AuCdI3 [C2/m] by r²SCAN+D3(BJ) -> energy of formation -0.61 eV per atom
trigonal GaAlN₂ [No. 156], under an applied pressure of 9 GPa by HSE06@PBE -> theoretical band gap 4.59 eV
trigonal selenium [No. 152], uniaxial [0001] strain of +3% by rev-vdW-DF2 -> volume 25.6 Å³ per atom [observed: unstrained Se (P3221): volume = 27.10 Å³/atom (diffraction)]
Fe2CrCSn [P4/mmm] by PET-OMat-S (machine-learned potential) -> energy of formation 0.02 eV per atom
Ti3Cu3SiGe2 [P-62m] by HSE06 -> volume 14.1 Å³ per atom
tetragonal La₂AsTe [No. 123] by r²SCAN -> resistivity at 300 K 23.2 μΩ cm
AuPd2 [Immm] by PBEsol -> density of states within about 0.2 eV of the Fermi level 1.482 states/eV per atom, mean Fermi velocity 2.776 10⁵ m/s, shear modulus (Hill average) 44.64 GPa, Young's modulus (Hill average) 124.4 GPa, Poisson's ratio (Hill average) 0.393, longitudinal speed of sound in a polycrystal 4.141 km/s
Cs2Na3LiAs2 [Pm] by WC -> volume 31.4 Å³ per atom
LaRu2Si2B [P4/mmm], on the lattice of LaRu2Al2B by PBEsol -> theoretical band gap 0.00 eV
RuPdSi2 [P4/mmm] by HSEsol -> theoretical band gap 0.00 eV
orthorhombic La₄PtIn₃ [No. 25], with the lattice vectors of La₄NiIn₃ by LDA -> theoretical band gap 0.00 eV
monoclinic Ba₂Sr₂AsSbI₂ [No. 10], with the lattice vectors of Ba₂Sr₂AsSbBr₂ by PBEsol -> theoretical band gap 0.61 eV
tetragonal KCuO [No. 139] by SevenNet-l3i5 (machine-learned potential) -> lowest optical phonon at the zone centre (negative if imaginary) 57.01 cm⁻¹
orthorhombic Sr₂Ru₄Si₂AsP [No. 38], uniaxial [010] strain of -3% by mBEEF (remark: doubtful) -> energy relative to the unstrained cell 13.67 meV/atom
TaNi6Cd [P4/mmm] by PET-OMat-S (machine-learned potential) -> energy of formation -0.17 eV per atom
orthorhombic ZrPt₅ [No. 65] by PBEsol -> density of states within about 0.2 eV of the Fermi level 0.740 states/eV per atom, shear modulus (Hill average) 93.94 GPa, Young's modulus (Hill average) 251.0 GPa, Poisson's ratio (Hill average) 0.336, longitudinal speed of sound in a polycrystal 4.497 km/s, transverse speed of sound in a polycrystal 2.234 km/s
MgZr2Si [P4/mmm] by PET-MAD-S 1.6 (machine-learned potential) (remark: without LO-TO splitting) -> top optical phonon 327 cm⁻¹
trigonal Sc₂HfIr₂ [No. 164], uniaxial [112̄0] strain of +2.25% by r²SCAN -> lattice constant a 4.481 Å, lattice constant c 5.623 Å, density 10.94 g/cm³, mean distance to the nearest neighbour 2.740 Å, shortest distance from Sc to its first shell of neighbours 2.769 Å, longest distance from Sc to its first shell of neighbours 3.261 Å
CaZnSi [Imma], on the lattice of CaAlSi by r²SCAN -> theoretical band gap 0.00 eV
V2Ag2C [R-3m] by r²SCAN+D3(BJ)-ATM -> theoretical band gap 0.00 eV
monoclinic Na₂In₂SeTe₃ [No. 5] by PET-OMat-S (machine-learned potential) -> shear modulus (Hill average) 7.07 GPa, Young's modulus (Hill average) 19.10 GPa, Poisson's ratio (Hill average) 0.351, longitudinal speed of sound in a polycrystal 2.747 km/s, transverse speed of sound in a polycrystal 1.317 km/s, elastic Debye temperature 131.7 K
rhombohedral MgZn₆Se₆Te [No. 160] by r²SCAN -> energy of formation -0.84 eV per atom
Sn2NiF6 [P-3] by LDA -> theoretical band gap 0.78 eV
tetragonal ScRuZn₂ [No. 139] by PET-OMAD-S (machine-learned potential) -> elastic constant C44 94.80 GPa, Poisson's ratio (Hill average) 0.327